{"formula": "TiSi", "sg": "Cmmm", "case": "+1.5% biaxial strain in the (010) plane", "xc": "DFT (PBEsol)", "remark": "without LO-TO splitting", "highest phonon wavenumber at q = 0 (without LO–TO splitting) [cm-1]": 352}
{"formula": "vanadium tantalum selenide VTaSe4", "sg": "No. 187", "case": "(0001) plane strained biaxially by -0.8%", "xc": "PBE+rVV10L", "net spin moment [μ_B/atom]": 0.15}
{"formula": "rock-salt thallium monochloride", "sg": "No. 225", "observed": "TlCl (Pm-3m): volume 29.68 Å³/atom (diffraction)", "xc": "DFT (PBE)", "atomic volume [Å3/atom]": 34.5}
{"formula": "GeS (germanium(II) sulfide)", "case": "ultrathin sheet, ε_biax = +1% in plane", "xc": "DFT (PBE)", "E_vac − E_CBM [eV]": 3.32}
{"formula": "GaAl2B3N6", "sg": "No. 38", "case": "3 GPa", "xc": "DFT-LDA", "atomic volume [Å3/atom]": 10.3}
{"formula": "Mo2SSe2Te", "sg": "P3m1", "xc": "GW (G0W0@PBE)", "calculated energy band gap [eV]": 0.93}
{"formula": "B31 nickel monosilicide", "case": "(001) biaxial strain, ε∥ = +2%, ε⊥ = 0", "xc": "DFT (PBEsol)", "N(E) within ~0.2 eV of EF [states/eV per atom]": 0.285}
{"formula": "ordered PbTe0.75Se0.25", "sg": "No. 221", "case": "+2% [110] uniaxial strain", "xc": "GFN1-xTB (tight binding)", "energy difference ΔE with respect to the unstrained lattice [meV/atom]": 1.905, "applied uniaxial stress (σ > 0 for tension) [GPa]": 1.098}
{"formula": "CsRbPb2Sn2O7", "sg": "No. 143", "xc": "DFT (PBEsol)", "lattice constant a [Å]": 6.171, "lattice parameter c [Å]": 8.696, "theoretical density [g/cm3]": 5.686, "⟨dNN⟩ [Å]": 2.159, "minimum first-shell distance around Sn [Å]": 1.952, "distance from Sn to its farthest first-shell neighbor [Å]": 1.965}
{"formula": "Hf4ZrC2N3", "sg": "No. 44", "case": "(001) plane strained biaxially by -3%", "xc": "PET-OMat-S (machine-learned potential)", "atomic volume [Å3/atom]": 11.6}
{"formula": "InN (indium mononitride)", "observed": "Knoop hardness 1140 kgf/mm², or 11.18 GPa (wurtzite), Debye temperature 674 K (300 K); InN (P63mc): C44 55 GPa (film, grazing-incidence inelastic x-ray scattering)", "xc": "DFT (PBEsol)", "remark": "doubtful", "C44 [GPa]": 46.36, "Voigt-Reuss-Hill Poisson ratio ν_VRH": 0.329, "Vickers hardness HV from an empirical formula [GPa]": 7.908, "polycrystalline longitudinal elastic wave velocity vl [km s⁻¹]": 5.461, "transverse elastic wave velocity in the polycrystal [km s⁻¹]": 2.757, "Debye temperature from elastic constants [K]": 368.9}
{"formula": "AuAgCd2 intermetallic", "sg": "No. 225", "case": "constrained to the AuAgZn2 lattice", "xc": "optB88-vdW", "C44 [GPa]": 102.4, "Voigt-Reuss-Hill Poisson ratio ν_VRH": 0.425}
{"formula": "niobium vanadium nitride Nb4VN5", "sg": "No. 187", "case": "(0001) plane strained biaxially by +1%", "xc": "DFT (PBEsol)", "atomic volume [Å3/atom]": 10.4}
{"formula": "NaLaTi2O6 (sodium lanthanum titanate)", "sg": "No. 225", "case": "12 GPa", "xc": "HSE06 hybrid DFT", "calculated energy band gap [eV]": 3.36}
{"formula": "NiW", "sg": "P4/mmm", "case": "+1.2% shear strain between [100] and [001]", "xc": "SevenNet-l3i5 (machine-learned potential)", "energy difference ΔE with respect to the unstrained lattice [meV/atom]": 0.893, "shear stress [GPa]": 1.802}
{"formula": "ordered TiSn0.5Si0.5O4", "sg": "No. 47", "xc": "r2SCAN meta-GGA", "me* [m₀]": 0.89}
{"formula": "Ga7N2P5", "sg": "No. 160", "xc": "DFT (PBEsol)", "atomic volume [Å3/atom]": 17.5}
{"formula": "ordered MgS0.5Te0.5", "sg": "No. 160", "xc": "PET-OMAD-S (machine-learned potential)", "atomic volume [Å3/atom]": 27.5}
{"formula": "magnesium cobalt nickel carbide MgCoNi2C", "sg": "No. 123", "xc": "DFT-LDA", "calculated energy band gap [eV]": 0.00}
{"formula": "body-centered tetragonal zinc monoxide", "case": "6 GPa", "observed": "ZnO (P63mc) at ambient pressure: density 5.61 g/cm³ (bulk)", "xc": "DFT (PBEsol)", "lattice constant a [Å]": 5.406, "lattice parameter c [Å]": 3.251, "theoretical density [g/cm3]": 5.689, "⟨dNN⟩ [Å]": 1.914, "minimum first-shell distance around Zn [Å]": 1.914, "distance from Zn to its farthest first-shell neighbor [Å]": 1.989}
{"formula": "CuGaO2 (copper(I) gallium oxide)", "sg": "No. 99", "xc": "rev-vdW-DF2", "N(E) within ~0.2 eV of EF [states/eV per atom]": 0.354}
{"formula": "FeB-type HfSi", "sg": "Pnma", "case": "+1.5% biaxial strain in the (001) plane", "xc": "DFT (PBE)", "N(E) within ~0.2 eV of EF [states/eV per atom]": 0.224}
{"formula": "Cd4Hg2SSe5", "sg": "No. 156", "xc": "PBE+D3(BJ)", "enthalpy of formation [eV/atom]": -0.42}
{"formula": "LaMnPb2", "sg": "I4/mmm", "xc": "SCAN", "remark": "not the ground state", "N(E) within ~0.2 eV of EF [states/eV per atom]": 0.530, "spin polarization around the Fermi energy [%]": -4.57, "largest atomic spin magnetic moment [Bohr magnetons]": 4.155}